We ran r²SCAN on Sn3CSi8 in Cm and found that its calculated energy gap is 0.5 eV. We ran r²SCAN on a (100)-oriented film of HfSi (thickness ≈ 10 Å, Pt substituted for the outermost Hf) and found that its calculated energy gap is 0.0 eV. When a (1 1 0)-oriented surface of anatase-type ZrO2 (t_film = 7.1 Å) is calculated with PBE, the calculated energy gap is 3.2 eV. In experiments on bulk ZrO2 (phase not stated), the band gap is 5.8 eV (indirect). We ran LDA on a (11-20)-oriented surface of ordered Cd0.5Zn0.5Te in P3m1 (t_film = 11.0 Å) and found that its calculated energy gap is 1.6 eV. We ran HSE06 on a (11-20)-oriented surface of MgGeN2 in P3m1 (t_film = 11.2 Å) and found that its calculated energy gap is 1.9 eV. Experimentally, MgGeN2 (Pna21) has a band gap of 4.28 eV (film, optical transmittance). When Na2HgO2 in I4/mmm is calculated with HSE06@PBE, the calculated energy gap is 3.2 eV. When a (0 1 0)-oriented surface of ordered TaAs0.5P0.5 in Imm2 (t_film = 6.7 Å) is calculated with r²SCAN, the calculated energy gap is 0.0 eV. We ran PBE on the (001) surface of CaWO4 in I41/a (8.6 Å film) and found that its calculated energy gap is 4.0 eV.